Within ωB97X, the point defect Sb_S^{0} (next to 2 Sb and 1 Y) in K2YSbS4 (#10) (32 atoms/cell) (remark: doubtful) is found to have a theoretical electronic gap between occupied and empty levels of 4.464 eV. Rh2CoAl3 intermetallic (#123) was studied in DFT-r2SCAN (remark: without LO-TO splitting), where its highest-frequency Γ mode without LO–TO splitting equals 424 cm-1. Within DFT (LDA), La3Fe2B2N3 (#139) is found to have a DOS near EF (about ±0.2 eV) of 0.374 states/eV per atom, a spin polarization ratio near the Fermi energy of -0.25 % and a largest atomic spin magnetic moment of 1.848 Bohr magnetons. Within SevenNet-l3i5 (machine-learned potential), Hf3Ti4N7 (hafnium titanium nitride) (#166) is found to have a bulk elastic modulus of 268 GPa. Within DFT-r2SCAN, a neutral S vacancy (4-fold site) in Hf4CuS8 (I-4m2) (26-atom cell) is found to have an avg. 1NN radial relaxation around the defect (+ outward, − inward) of -1.889 Å and a maximum host-atom displacement of 1.889 Å. Within DFT-HSE06, a (110) slab of MnFeCoPd intermetallic (#99) (5.8 Å thick layer) (remark: doubtful: it includes the strain energy of another functional's geometry) is found to have a surface energy σ of 1.33 J/m². α-wolfram was studied in DFT-HSE06 (remark: doubtful), where its DOS near EF (about ±0.4 eV) equals 0.344 states/eV per atom. Within vdW-DF3-opt2, a sheet of PdTaF6 (C2/m) (1 layer) is found to have a WF of 6.40 eV. Within HSE12, the point defect Pd_Si (site 6 of 8) in 24R-carborundum (3.12% Pd substitution) (remark: doubtful) is found to have a theoretical width of the largest electronic gap close to EF of 0.696 eV. As measured, undoped SiC (24-layer polytype, R3m) has a band gap of 2.73 eV (optical). Within DFT-r2SCAN, a (0001) film of Li2NiO2 (about 10 Å thick) is found to have a largest atomic spin magnetic moment of 1.621 Bohr magnetons. Within DFT-r2SCAN, the point defect V_Rh^{0} in SrMg2Rh2 intermetallic (#139) (25 atoms/cell) is found to have a DOS near EF (about ±0.4 eV) of 0.417 states/eV per atom. Within TASK, a (100) slab of ThTlTe2Br (#11) (9.1 Å thick layer) is found to have an electron affinity (EA) of 3.67 eV. The point defect S_Br in PtBr2I2 (#12) (1-in-10 replacement) was studied in r2SCAN0 (remark: doubtful), where its theoretical width of the largest electronic gap close to EF equals 1.462 eV and its theoretical electronic gap between occupied and empty levels equals 1.462 eV. Within DFT (LDA), the (010) surface of AgBi2Se3Cl (P21/m) (10.2 Å film) is found to have an IP of 5.31 eV. The point defect Al_Zn in CdZnS2 (cadmium zinc sulfide) (#119) (1-in-8 replacement) was studied in DFT-PBEsol, where its ΔE_sub equals 0.53 eV. Within DFT-PBEsol, the (100) surface of Sc2Mn2Ga2C (C2/m) (4.3 Å film) is found to have a total magnetic moment per atom of 0.98 Bohr magnetons per atom. Within DFT-r2SCAN, AlSiO3 (#162) is found to have a shear modulus (VRH average) of 97.00 GPa, a Young's modulus (Voigt–Reuss–Hill average) of 243.9 GPa, a C11 of 386.6 GPa, a C12 of 99.74 GPa, a C13 of 76.31 GPa and a C33 of 260.5 GPa. Within DFT-r2SCAN, Ti3Ir2Zn3 intermetallic (#189) is found to have an a-axis length of 6.995 Å, a c-axis lattice parameter of 2.952 Å, a volumetric mass density of 9.615 g/cm³, an avg. NN distance rNN of 2.623 Å and a min. internuclear distance of 2.573 Å. Within DFT-HSE06, a (010) slab of YTaN2 (yttrium tantalum nitride) (#62) (4.8 Å thick layer) is found to have a DOS near EF (about ±0.2 eV) of 0.396 states/eV per atom. Within r2SCAN+rVV10, CoPt3Ni2Al6 intermetallic (#12) is found to have a total spin magnetic moment of the cell of 3.108 Bohr magnetons and a largest atomic spin magnetic moment of 1.462 Bohr magnetons. The point defect Cu_In (6-fold site) in Pt2In3 intermetallic (#164) (1-in-18 replacement) was studied in DFT-PBEsol (remark: doubtful), where its ΔE_sub equals 0.77 eV. The point defect V_Ba^{0} in Ba2Au intermetallic (#140) (Ba-rich limit, 24-atom supercell) was studied in DFT-r2SCAN, where its formation energy equals 0.85 eV. BaN3Br (#11) was studied in PBEsol+D3 (remark: doubtful: it includes the strain energy of another functional's geometry), where its formation enthalpy equals -1.11 eV per atom. A (110) thin film of MgCu2In intermetallic (~11 Å thick, outermost Cu replaced by Ag) was studied in DFT-PBEsol, where its WF equals 4.32 eV. The point defect Se_Si^{0} in a sheet of SiSbSe3 (30 atoms/cell) was studied in DFT-r2SCAN (remark: doubtful), where its IP equals 5.54 eV. A (11-20) slab of CdZn4S2Se3 (#160) (4.0 Å thick layer) was studied in DFT (LDA), where its electron affinity (EA) equals 3.63 eV. CaTiIr2Ge (calcium titanium iridium germanide) (#119) was studied in mBEEF, where its DOS near EF (about ±0.2 eV) equals 0.629 states/eV per atom. Within BEEF-vdW, a (100) slab of Hf4RhPd intermetallic (#65) (9.2 Å thick layer) is found to have a WF of 4.12 eV. Hf3TiN (hafnium titanium nitride) (#38) was studied in r2SCAN+rVV10+SOC, where its average volume per atom equals 17.4 Å3/atom. P substituting for O (site 4 of 4) in SrVSi2O7 (Cmcm) (1 in 28) was studied in r2SCAN+rVV10 (remark: doubtful: it includes the strain energy of another functional's geometry), where its ΔE_sub equals 6.95 eV. Within DFT-PBEsol, a (11-20) slab of VSn2 intermetallic (#181) (11.3 Å thick layer) (remark: doubtful) is found to have a surface energy σ of 0.98 J/m². Within HSE12s, LaCoPdSb2 (lanthanum cobalt palladium antimonide) (#129) is found to have a theoretical band gap of 0.00 eV.